Computed values

| compound | symmetry | case | theory | calculated energy gap [eV] | experiment |
|---|---|---|---|---|---|
| ZrRuSi2 | Pmc21 | (010) surface, 14.1 Å film | DFT-PBEsol | 0.00 | - |
| Rb2Se3 | Cmc2_1, No. 36 | (110) face, 18.7 Å thin film | DFT-PBE | 0.85 | - |
| bulk Janus 3R-MoSSe | - | nanosheet, 2 layers thick | DFT (LDA) | 0.84 | MoSSe (P3m1): optical gap = 1.68 eV (film, 1 layer, photoluminescence) |
| GeSiP2 | - | nanosheet | GLLB-SC | 2.75 | - |
| HfTiO4 | - | (100) film, about 12 Å thick (on the ordered crystal's own axes), with Te for the outermost O | DFT-PBE | 0.49 | - |
| TiPtSi2 | Pmn2_1, No. 31 | (100) face, 8.1 Å thin film | RPBE+SOC | 0.00 | - |
| Pb4SnTe5 | R-3m | - | hybrid DFT (HSE06) | 0.98 | Pb0.8Sn0.2Te (alloy, Fm-3m): band gap = 0.21 eV (300 K, p-type, near-surface region, from extrapolation of capacitance curve, electrolyte capacitance-voltage) |
| chalcopyrite BeSiAs2 | - | (110) face, 7.5 Å thin film | HSE06@PBE | 1.16 | - |
| Hf2TaTiSi8 | Pm, No. 6 | - | DFT-PBE | 0.00 | - |
| MoSTe | Cm, No. 8 | nanosheet, 2 layers thick | r²SCAN+rVV10 | 1.05 | - |
| Ta2CN | Imm2, No. 44 | (100) face, 6.0 Å thin film | r²SCAN+SOC | 0.00 | - |
| K2MoCl6 | Fm-3m, No. 225 | - | revPBE | 0.00 | - |